Calculated properties

## HfTi3O8 (Cmmm), +3% biaxial strain in the (100) plane
PBE+U results
conduction-band effective mass: 1.16 m_0

## gallium aluminum antimonide Ga₃Al₂Sb₅ (No. 160), uniaxial [11̄00] strain of +3%, laterally clamped
DFT (LDA) results
remark: doubtful: so small a gap may close between the k-points
calculated band gap Eg: 0.08 eV
observed: Al0.4Ga0.6Sb (alloy, F-43m): band gap 1.16 eV (300 K, cast ingot, p-type 8.6e17 to 2.8e18 cm-3, optical)

## Ge2InTaO6 (P4/mmm)
vdW-DF-cx results
cell volume per atom: 13.2 Å^3/atom

## indium aluminum nitride InAl₃N₄ (No. 156), under biaxial strain of -1% in the (0001) plane
DFT-PBEsol results
cell length a: 3.175 Å
unit-cell parameter c: 10.52 Å
D_calc: 4.552 g/cm^3
⟨dNN⟩: 1.910 Å
shortest In–neighbor distance in the first coordination shell: 2.062 Å
distance from In to its farthest first-shell neighbor: 2.179 Å

## lithium silver lead nitride LiAgPbN₂ (No. 115)
PET-OMat-S (machine-learned potential) results
ΔEf: 0.58 eV/atom

## titanium molybdenum nitride TiMo₃N₂ (No. 44)
DFT-PBE results
cell volume per atom: 12.0 Å^3/atom

## TiTa (Cmmm), +1% biaxial strain in the (010) plane
DFT-r2SCAN results
density of states at the Fermi energy: 1.711 states/eV per atom
⟨vF⟩: 3.540 10⁵ m/s
energy relative to the unstrained structure: 1.985 meV atom⁻¹
mean in-plane stress (negative in compression): 1.891 GPa

## SiGe (No. 187)
GFN1-xTB (tight binding) results
cell volume per atom: 23.0 Å^3/atom

## vanadium manganese cobalt arsenide V₂MnCoAs₂ (No. 160), under biaxial strain of -4.5% in the (112̄0) plane
DFT-PBE results
remark: without LO-TO splitting
highest Γ-point phonon frequency: 368 cm^-1

## NiNa₄TeO₆ (No. 2)
PBE+U results
cell length a: 5.474 Å
unit-cell parameter b: 5.738 Å
unit-cell parameter c: 9.683 Å
observed: a = 5.405, b = 5.668, c = 9.565 Å (293 K, X-ray diffraction, on the paper's own axes)

## indium aluminum sulfide InAlS₃ (No. 8), uniaxial [010] strain of -3%, laterally clamped
PBE+D3(BJ) results
lowest zone-center optical phonon frequency (negative if imaginary): 48.28 cm^-1
direction-averaged optical dielectric constant: 6.955
directionally averaged long-wavelength refractive index: 2.637

## TiHfBaSrO₆ (No. 123)
MACE-MPA-0 (machine-learned potential) results
ΔEf: -3.38 eV/atom

## TiCoNiSi6 (I4mm), at 6 GPa
DFT-PBE results
calculated band gap Eg: 0.00 eV

## indium lithium oxide InLiO (No. 123), under biaxial strain of -0.8% in the (110) plane
DFT (LDA) results
relative change in the (110) interplanar spacing: 0.872 %

## intermetallic Zr₂FeNi₃ (No. 166)
PET-OMat-S (machine-learned potential) results
remark: without LO-TO splitting
highest Γ-point phonon frequency: 318 cm^-1

## Ge₇Si (No. 156), uniaxial strain ε = -0.75% along [112̄0]
PET-OMAD-S (machine-learned potential) results
lowest zone-center optical phonon frequency (negative if imaginary): 49.51 cm^-1

## tantalum niobium phosphide Ta₂Nb₃P₅ (No. 166)
AM05 results
D(E) averaged from about 0.2 eV below to about 0.2 eV above EF: 0.683 states/eV per atom

## indium gallium selenide InGaSe₂ (No. 108)
HSEsol results
calculated band gap Eg: 0.00 eV

## intermetallic CoNi₂Cu₂ (No. 160), ε_biax = +1.5% in the (0001) plane, all other strains zero
DFT-PBEsol results
magnetization M: 0.46 μ_B/atom

## Cu6SeS5 (Cm), -0.8% biaxial strain in the (010) plane
DFT-PBEsol results
cell volume per atom: 16.5 Å^3/atom

## AlInAsSb (No. 160), uniaxial strain ε = -1.5% along [0001]
PET-OMAD-S (machine-learned potential) results
energy relative to the unstrained structure: 1.652 meV atom⁻¹
σ (uniaxial, tension positive): -1.211 GPa

## intermetallic RuFe (No. 65)
DFT-PBE results
ΔEf: 0.26 eV/atom

## Sn3SiO8 (C2/m), -0.5% biaxial strain in the (001) plane
DFT-PBEsol results
directionally averaged hole effective mass (harmonic mean): 1.508 m_0
energy relative to the unstrained structure: 0.599 meV atom⁻¹
mean in-plane stress (negative in compression): -1.534 GPa

## Li2TaNbO6 (R3), +1.2% biaxial strain in the (0001) plane
DFT-PBE results
cell volume per atom: 11.0 Å^3/atom